DFT results

| Compound | Space group | Case | Theory | Remark | Result | experiment |
|---|---|---|---|---|---|---|
| Nb3Cu2 | I4/mmm, #139 | - | r2SCAN | - | unit cell dimension a 3.284 Å; c-axis length 14.51 Å; density 8.617 g/cm3; mean distance to the closest neighbouring atom 2.681 Å; shortest interatomic distance d_min 2.623 Å | - |
| K2HF | P4/mmm, #123 | substitutional Cs on the K site (Cs_{K}) (next to 4 F and 2 H), 1 in 16 | r2SCAN | - | ΔE_sub 0.29 eV | - |
| Ce2N2Se | P-3m1 | - | HSE06 | - | unit cell dimension a 3.900 Å; c-axis length 6.915 Å; density 7.058 g/cm3; mean distance to the closest neighbouring atom 2.405 Å; shortest interatomic distance d_min 2.242 Å | c = 7.048 Å (single crystal, single-crystal X-ray diffraction) |
| Ti4Pt3 | R-3 | Hf substituting for Ti (site 2 of 3), 1 in 16 | r2SCAN | - | ΔE_sub 0.21 eV | - |
| TaPt3Ni | C2/c, #15 | (001) surface plane, 8.9 Å film | r²SCAN+rVV10 | - | E_vac − EF 5.25 eV | - |
| TiNb2 | I4/mmm | (101) surface, 12.4 Å film | r2SCAN | - | mean distance to the closest neighbouring atom 2.705 Å; extent of the slab's atomic coordinates along the surface normal 10.93 Å; shortest interatomic distance d_min 2.576 Å | - |
| MgVO3 | Cmcm, #63 | (010) surface plane, 10.1 Å film | HSE06 | - | electron affinity χ 2.94 eV | - |
| tin(IV) oxide (SnO2) | Pnma, #62 | (001) surface plane, 5.6 Å film | vdW-DF2 | - | ionization energy 8.00 eV | SnO2 (P42/mnm): ionisation energy = 7.9 eV |
| Si2CGe | Cmm2, #35 | substitutional As on the Ge site (As_{Ge}) (site 2 of 2), 12.5% As | PBEsol | - | electronic density of states near the Fermi level (within about 0.4 eV) 0.091 states/eV per atom | - |
| NaZr2AsTe2 | R-3m, #166 | substitutional Ta on the Zr site (Ta_{Zr}), 1 in 8 | MS0 | - | electronic density of states near the Fermi level (within about 0.4 eV) 0.274 states/eV per atom | - |
| V4Pd | Fmmm, #69 | (100) surface plane, 10.7 Å film | r2SCAN | - | electronic density of states near the Fermi level (within about 0.2 eV) 1.197 states/eV per atom | - |
| BaCaAuO2Cl | P2/m, #10 | - | PBEsol | - | isotropic aggregate VP 3.631 km s⁻¹; transverse sound velocity vt of the polycrystalline aggregate 1.803 km s⁻¹; Debye temperature from elastic wave velocities 215.7 K | - |
| ZrIn2Al | I4/mmm, #139 | (100) surface plane, 4.1 Å film | r²SCAN+D3(BJ) | - | calculated Eg 0.00 eV | - |
| Pd3Cu | P6_3/mmc, #194 | (0001) surface plane, 11.1 Å film | BEEF-vdW | - | E_vac − EF 5.35 eV | - |
| PbCO2Cl | C2/m, #12 | - | GW (G0W0 from HSE06) | - | calculated largest energy gap near the Fermi level 5.548 eV; calculated energy gap between occupied and unoccupied states 5.548 eV | - |
| UCu2Si2 | I4/mmm, #139 | (100) surface plane, 5.8 Å film | r2SCAN | - | calculated Eg 0.00 eV | bulk UCu2Si2 (I4/mmm): band gap = 0 eV (a metal, no gap) |
| Pd5Sn | C2/m, #12 | substitutional Pt on the Pd site (Pt_{Pd}) (site 3 of 3), 1 in 30 | optB88-vdW | - | electronic density of states near the Fermi level (within about 0.4 eV) 0.791 states/eV per atom | - |
| triiron tetraselenide (Fe3Se4) | R-3, #148 | substitutional S on the Se site (S_{Se}) (4-fold site), 1 in 16 | PBEsol | - | net spin magnetic moment per cell 16.53 μB; maximum local spin moment 1.491 μB | - |
| Pd20Te7 | R-3, #148 | substitutional B on the Te site (B_{Te}) (12-fold site), 1 in 7 | mBEEF | doubtful: it includes the strain energy of another functional's geometry | ΔE_sub 1.98 eV | - |
| YAuSi | P-62m, #189 | (10-10) surface plane, 12.0 Å film | r²SCAN+rVV10+SOC | - | electronic density of states near the Fermi level (within about 0.2 eV) 0.290 states/eV per atom | - |
| Ni6Zn2C | Fm-3m, #225 | (111) surface plane, 4.2 Å film | r2SCAN | - | electronic density of states near the Fermi level (within about 0.2 eV) 0.782 states/eV per atom | - |
| Ti2Pd3 | Cmcm | (110) surface, 4.4 Å film | r2SCAN | - | calculated Eg 0.00 eV | - |
| Ca4AuGa3 | Pmm2, #25 | - | r2SCAN | - | electronic density of states near the Fermi level (within about 0.4 eV) 0.614 states/eV per atom | - |
| ZrNiSi | Imm2 | (100) surface, 7.8 Å film | HSE06 | - | calculated Eg 0.00 eV | - |